DFT results

(100) rutile HfO<sub>2</sub> surface, thickness t = 7.3 Å | HSE06@PBE | calculated smallest direct gap: 5.711 eV [experimental value: bulk HfO2 (monoclinic, P21/c): smallest direct gap = 5.61 eV (powder, 300 K, diffuse reflectance)]
MgCd<sub>2</sub>Te<sub>3</sub> in P3m1 | HSE06 hybrid DFT | calculated smallest direct gap: 1.809 eV
Zn2STe in P3m1, (11-20) surface, 6.1 Å film | HSE03 | calculated smallest direct gap: 2.961 eV
ordered GaTe<sub>0.5</sub>Se<sub>0.5</sub> in R3m, two-dimensional crystal, number of layers: 1 | rSCAN | calculated smallest direct gap: 1.727 eV [experimental value: GaTe0.5Se0.5 (alloy, monoclinic, C2/m): band gap = 1.8 eV (nanostructure, photoluminescence)]
MoSeTe in P-3m1 | PBE0@PBE | calculated smallest direct gap: 2.482 eV
SnO2 in P3221, (0001) surface, 6.3 Å film | DFT-LDA | calculated smallest direct gap: 1.572 eV [experimental value: bulk SnO2 (rutile, P42/mnm): band gap = 3.5 eV]
1T-HfS2 in P-3m1, sheet, 1 layer | PBE0@PBE | calculated smallest direct gap: 3.832 eV
(11-20) Y<sub>2</sub>OTe<sub>2</sub> surface in P-6m2, thickness t = 8.0 Å | r2SCAN meta-GGA | calculated smallest direct gap: 1.298 eV
(100) InGa<sub>2</sub>Sb<sub>3</sub> surface in I-4m2, thickness t = 6.6 Å | PBEsol+D3(BJ) (remark: doubtful: the gap is so narrow that the bands may be crossed or inverted) | calculated smallest direct gap: 0.293 eV
ZrGeO4 in I41/a | DFT (PBEsol) | calculated smallest direct gap: 4.029 eV
(11-20) CaBe<sub>2</sub>As<sub>2</sub> surface in P-3m1, thickness t = 3.9 Å | r2SCAN meta-GGA | calculated smallest direct gap: 2.581 eV
Sb2Se3 in Pnma, sheet, 1 layer | HSE06 hybrid DFT | calculated smallest direct gap: 1.321 eV [experimental value: bulk Sb2Se3 (orthorhombic, Pnma): smallest direct gap = 1.17 eV (298 K)]
monoclinic ZrO2 in P21/c | HSE06@PBE | calculated smallest direct gap: 5.625 eV [experimental value: smallest direct gap = 5.3 eV (monoclinic, electron energy loss spectroscopy)]
alpha-As<sub>2</sub>Se<sub>3</sub>, two-dimensional crystal, 2-layer slab | PBE0@PBE | calculated smallest direct gap: 3.218 eV [experimental value: bulk As2Se3 (phase not stated): smallest direct gap = 2.2 eV (single crystal, optical absorption and photoconduction)]
(110) zinc-blende BP surface, thickness t = 11.2 Å | DFT (PBEsol) (remark: doubtful: the gap is so narrow that the bands may be crossed or inverted) | calculated smallest direct gap: 1.041 eV [experimental value: BP (F-43m): smallest direct gap = 4.25 eV (film, photo- and electroreflectance)]
3R-WS2 in R3m, sheet, 2 layers | HSE06@PBE | calculated smallest direct gap: 2.383 eV [experimental value: bulk WS2 (3R, R3m): smallest direct gap = 2.06 eV (77 K, A exciton transition energy, exciton binding not added)]
La<sub>2</sub>GeBr<sub>2</sub> in R-3m, two-dimensional crystal, 2-layer slab | PBE0@PBE | calculated smallest direct gap: 1.490 eV
ZnSe, (11-20) surface slab, thickness ≈ 8 Å, S substituted for the outermost Se | DFT (PBE) | calculated smallest direct gap: 2.153 eV
beta-cristobalite SiO2 in I-42d | DFT (PBEsol) | calculated smallest direct gap: 5.835 eV [experimental value: SiO2 (P42/mnm): optical gap = 8.75 eV (single crystal, 290 K, optical absorption threshold)]
(010) InGa<sub>2</sub>Al<sub>3</sub>N<sub>6</sub> surface in Cm, thickness t = 9.6 Å | DFT (PBEsol) | calculated smallest direct gap: 2.096 eV
Si2GeN4 in P21/m, (010) surface, 5.9 Å film | revPBE | calculated smallest direct gap: 1.684 eV
AgInI<sub>4</sub> in P2/m, two-dimensional crystal, number of layers: 1 | HSE06@PBE | calculated smallest direct gap: 1.865 eV
(100) Sr<sub>2</sub>HfZrO<sub>6</sub> surface in I4/m, thickness t = 8.6 Å | HSE06 hybrid DFT | calculated smallest direct gap: 5.080 eV
(010) In<sub>3</sub>P<sub>2</sub>As surface in Imm2, thickness t = 6.4 Å | HSE06 hybrid DFT | calculated smallest direct gap: 1.579 eV